Simulation summary

formula & symmetry & functional & remark & volume [Å³ per atom] & experiment \\
\hline
CaFePC & P4/nmm, tetragonal & r2SCAN & - & 14.6 & - \\
Ca$_{2}$Pd$_{5}$PtAl$_{4}$ & Cmmm, orthorhombic & HSEsol & - & 17.3 & - \\
Y$_{6}$GaAs$_{2}$ & P-62m, hexagonal & r2SCAN & - & 25.7 & - \\
LiZn$_{2}$GaSe$_{4}$ & I-42m, tetragonal & r2SCAN & - & 22.9 & - \\
Bi$_{2}$Sb$_{2}$SeTe$_{5}$ & P2/m, monoclinic & PET-OMat-S+D3(BJ) (machine-learned potential) & - & 31.8 & - \\
AgCoCl3 & Cmc21 & rVV10 & not the ground state & 23.9 & - \\
NaLi$_{7}$ & Im-3m, cubic & HSE06 & - & 22.7 & - \\
Hf$_{2}$Zr$_{3}$Ti$_{5}$Zn$_{10}$ & I4mm, tetragonal & PET-OMat-S (machine-learned potential) & - & 17.0 & - \\
Sb$_{4}$Se$_{3}$Te$_{3}$ & Cm, monoclinic & rev-vdW-DF2 & - & 30.0 & - \\
Sr$_{2}$Ta$_{2}$O$_{7}$ & C2/m, monoclinic & SevenNet-l3i5 (machine-learned potential) & - & 18.3 & Sr2Ta2O7 (Cmc21): volume = 13.84 Å³/atom (diffraction) \\
rock-salt LuSe & Fm-3m & PET-MAD-S 1.6 (machine-learned potential) & - & 22.2 & volume = 21.67 Å³/atom (diffraction) \\
CeRuSiH & P4/nmm, tetragonal & PET-OMat-S (machine-learned potential) & - & 15.6 & - \\